- CuAlTe2 [I-42d]: r2SCAN+rVV10 static relative permittivity ε_r screening a point charge 10.1
- NiGeAs [Pmn21], (110) surface: RPA, on RPBE's structures adsorption energy of CO in the random phase approximation -0.56 eV
- Tl [P63/mmc], no spin: r2SCAN+rVV10 atomic volume 29.0 A^3/atom; vs experiment: Tl (P63/mmc): volume 28.04 Å³/atom (5 K, diffraction)
- CaAg2O4 [I4_1/a]: r2SCAN theoretical density 5.99 g/cm³, E_compound − E_competing phases -61 meV atom⁻¹, crystal binding energy relative to isolated atoms 3.85 eV/atom
- AgHf14ZrO32 [P1]: r2SCAN theoretical density 9.59 g/cm³, E_compound − E_competing phases 47 meV atom⁻¹, crystal binding energy relative to isolated atoms 7.45 eV/atom
- CdSn2Te3 [P-3m1]: r2SCAN+rVV10 formation energy -0.32 eV/atom
- KSn(SO4)F [P-1]: HSE06 calculated minimum direct band gap 5.10 eV, calculated band gap in the presence of spin-orbit coupling 5.07 eV, theoretical density 3.23 g/cm³, E_compound − E_competing phases 20 meV atom⁻¹
- ZrV2Ga4 [I4/mmm]: r2SCAN+rVV10 magnetic moment 0.00 μ_B/atom